Calculated properties

| crystal | space group | system | theory | remark | calculated band gap [eV] | lab value |
|---|---|---|---|---|---|---|
| Ti3MoSi2Ge2 | Pmm2 | - | WC | - | 0.00 | - |
| CsCu₂BiCl₆ | R3̄ | uniaxial [0001] strain of -2% | vdW-DF3-opt1 | - | 2.02 | - |
| HfSn₂O₆ | P3̄1m | - | PBEsol | - | 2.87 | - |
| TiVCu₂Ge₄ | P4mm | - | HSE12 | - | 0.00 | - |
| CaPr₂S₃ | P3̄m1 | - | HSE06 | - | 0.00 | - |
| CsRbLi₂Zn₂S₄ | C2 | - | mBEEF | - | 3.68 | - |
| H | Pa3̄ | - | RS-DDH | doubtful: the pseudopotential, basis or grid may have caused an error | 14.79 | H2 (solid, P63/mmc): band gap = 15.0 eV (solid molecular hydrogen) |
| TiAuGa | F4̄3m | in the unit cell of HfAuGa | DD-PBE0 | - | 0.70 | - |
| Lu2In2GaN5 | R-3m | - | AM05 | - | 1.18 | - |
| Ti₃Pt₃SnSi₂ | Imm2 | - | PBEsol | - | 0.89 | - |
| galena (PbS) | Fm3̄m | - | TASK | - | 1.62 | band gap = 0.41 eV (powder, diffuse reflectance) |
| CdGaSbTe | R3m | - | GW (G0W0@HSE06) | - | 0.91 | - |
| Zn₅S₂SeTe₂ | Cm | ε_biax = +2% in the (001) plane | GW (G0W0@r2SCAN) | - | 2.25 | - |
| Cu₂In | Cmcm | ε_biax = +1.5% in the (001) plane | PBEsol+D3(BJ) | - | 0.00 | - |
| C | Fd3̄m | - | HSE12+SOC | - | 5.70 | band gap = 5.4 eV (diamond, 0 K) |
| Cs₂FeF₅ | P4/mmm | - | HISS | - | 6.10 | - |